Calculated properties

IrAl3 (P63/mmc); r2SCAN; spectral reflectance R(λ) at 450 nm 38 %; spectral reflectance R(λ) at 550 nm 38 %; spectral reflectance R(λ) at 633 nm 38 %; spectral reflectance R(λ) at 650 nm 38 %
SrMg2Zn2In2 (R-3m); r2SCAN; absolute value of eQV_zz/h at the magnesium nucleus 0.220 MHz; frequency of the uppermost Mg NQR line 0.066 MHz; principal EFG component Vzz at the Zn site 7.22 ×10²¹ V/m²; ηQ(Zn) 0.00; absolute value of eQV_zz/h at the zinc nucleus 21.3 MHz; frequency of the uppermost Zn NQR line 6.39 MHz
LiMnTiO4 (C2/c); HSE06; computed band-gap energy 2.7 eV
VPd3Pt4 (I4/mmm); r²SCAN with spin–orbit coupling; magnetocrystalline anisotropy energy per unit volume 0.91 MJ/m³; MAE 0.68 meV per magnetic atom
Nb12Ga3Ge (Pmmm); r2SCAN; Bader partial charge averaged over Nb sites 0.32 e; Bader partial charge averaged over Ga sites -0.89 e; Bader partial charge averaged over Ge sites -1.17 e
Zr5Sn3C (P63/mcm); r2SCAN; L* value 76; colour parameter a* -3; CIELAB yellow-blue coordinate b* 3; CIELAB chroma C* 4
ordered BaTe0.5S0.5 (P63/mmc); r²SCAN+rVV10; principal EFG component Vzz at the Ba site -0.24 ×10²¹ V/m²; ηQ(Ba) 0.00; absolute value of eQV_zz/h at the barium nucleus 1.36 MHz; frequency of the uppermost Ba NQR line 0.681 MHz; principal EFG component Vzz at the Te site 5.61 ×10²¹ V/m²; ηQ(Te) 0.00
Ir3PdAl4 (P4/mmm); r2SCAN; mean Ir Bader volume 23.9 Å3; mean Pd Bader volume 19.0 Å3; mean Al Bader volume 4.5 Å3
Ti5CoGa4 (P4/mmm); r2SCAN; mean Ti Bader volume 11.5 Å3; mean Co Bader volume 16.3 Å3; mean Ga Bader volume 19.2 Å3
Ba2Au4AlSi3 (P-4m2); r2SCAN; Ba 5d contribution to N(EF) in states per eV per Ba atom 0.46; Au 5d contribution to N(EF) in states per eV per Au atom 0.11; Al 3p contribution to N(EF) in states per eV per Al atom 0.46; Si 3p contribution to N(EF) in states per eV per Si atom 0.47
Na2NbI6 (R-3); r²SCAN+rVV10; mean Na Bader volume 9.9 Å3; mean Nb Bader volume 15.3 Å3; mean I Bader volume 48.7 Å3
SrNiO3 (Pm-3m); HSE06; computed Eg (one spin channel) 2.81 eV
Ba10Sb4O3 (I4/mmm); r²SCAN+rVV10 (remark: metallic, and in good metals electrons carry most of the heat); Pugh's ductility index (B/G) 1.87; longitudinal sound velocity vL 3.57 km s⁻¹; shear wave velocity 2.00 km s⁻¹; average elastic wave velocity vm 2.22 km s⁻¹; Debye temperature θD 206 K; glass limit of κ_lat 0.41 W/(m·K)
Sb3AsS6 (P21/m); r²SCAN+rVV10 shifted to the HSE06 gap; index of refraction at 589 nm for light polarized 16° from the c-axis 3.18; RI at 589 nm (vibration direction 28° from a) 4.12; RI at 589 nm (along b) 4.19
Mg2Pd3 (P4/mmm); r2SCAN; number of 4d electrons per palladium atom in filled states 9.6; barycentre of the filled part of the Pd 4d band referenced to the Fermi energy -2.89 eV
YMgAg4Al2 (R-3m); r2SCAN; Bader partial charge averaged over Y sites 1.69 e; Bader partial charge averaged over Mg sites 1.59 e; Bader partial charge averaged over Ag sites -1.21 e; Bader partial charge averaged over Al sites 0.77 e
Sc6NiRh (I4/mmm); r2SCAN; L* value 71; colour parameter a* 3; CIELAB yellow-blue coordinate b* 2; CIELAB chroma C* 3
Ca2Mg3Zn4 (C2/m); r2SCAN; volume per atom 22 Å3/atom
BiCrO3 (P21/c); r2SCAN; asymptotic Curie temperature -164 K; max. magnon speed 12 km s⁻¹; lowest magnon velocity 2.7 km s⁻¹ [expt.: BiCrO3 (C2/c): Curie-Weiss temperature = -351 K (fitted between 250 and 400 K, from the magnetic susceptibility, on a polycrystal)]
Na2Sc2ThTe6 (C2/m); r²SCAN+rVV10; volume per atom 32 Å3/atom
C4H6CdClN2O4P (P-1); r²SCAN+rVV10; volume per atom 11 Å3/atom [expt.: volume = 11.24 Å³/atom (293 K, diffraction)]
CsSiTe3 (Cc); HSE06; computed Eg^dir 1.80 eV; computed SOC-corrected band gap 1.66 eV; computed smallest same-k valence-to-conduction gap with SOC 1.66 eV
LaSCl (P4/nmm); r²SCAN+rVV10; number of 5d electrons per lanthanum atom in filled states 1.6; number of 4f electrons per lanthanum atom in filled states 0.2; VBM-referenced center of mass of the occupied La 4f partial DOS -1.33 eV; number of 3p electrons per sulfur atom in filled states 4.7; VBM-referenced center of mass of the occupied S 3p partial DOS -1.42 eV; number of 3p electrons per chlorine atom in filled states 5.5
Nb2CoGe (P21/m); r2SCAN; stiffness coefficient c44 145 GPa; stiffness coefficient c55 77.2 GPa; stiffness coefficient c66 111 GPa; stiffness coefficient c15 -2.7 GPa; stiffness coefficient c25 21.6 GPa; stiffness coefficient c35 -13.9 GPa
Pt2CrAl (I4/mmm); r2SCAN; volume per atom 14 Å3/atom
SrLaAuS3 (P21/m); r²SCAN+rVV10; VBM-referenced center of mass of the occupied S 3p partial DOS -2.71 eV
Y5PtIn2 (Pbam); r2SCAN; minimum yttrium–platinum bond distance d_min 2.82 Å; minimum yttrium–indium bond distance d_min 3.19 Å
SrScInCl6 (P-31c); r²SCAN+rVV10 shifted to the HSE06 gap; ordinary index no at 589 nm (E ⊥ c) 1.88; refractive index for 589 nm light polarised parallel to the c-axis 1.86
In2SnBi (Pmmn); r²SCAN+rVV10; ε″ (interband, 3 eV) 8.3; ε″ (interband, 5 eV) 3.2
NaMo2O2(PO4)(P2O7) (P21/c); r²SCAN+U; band gap pressure coefficient 4.6 meV/GPa; computed ∂Eg/∂(ln V) -0.25 eV; computed rate of change of the minimum vertical gap with the natural logarithm of volume -1.83 eV; volume scaling exponent of the magnetic moment 0.09; B 54.2 GPa
Eu2MgWO6 (I4/m); r²SCAN shifted to the HSE06 gap; computed absorption onset relative to the band gap 0.00 eV; direct absorption onset at α = 10 μm⁻¹ 1.43 eV; direct absorption coefficient at 589 nm 48 per μm; photovoltaic efficiency limit of a 0.5 μm film from direct optical transitions 30.1 %
Zr3CP (Cmcm); r2SCAN; mean Zr Bader volume 15.1 Å3; mean C Bader volume 14.8 Å3; mean P Bader volume 23.2 Å3